MoP2 in #12, biaxial ε∥ = -3%, (001) plane; r²SCAN; unit-cell parameter a: 8.224 Å; unit cell dimension b: 3.075 Å; c-axis lattice parameter: 7.557 Å; density ρ: 6.228 g/cm3; mean nearest-neighbour distance: 2.354 Å; d_min(P–first shell): 2.161 Å [expt.: MoP2 (C2/m): c = 7.472 Å (X-ray diffraction, on the paper's own axes)]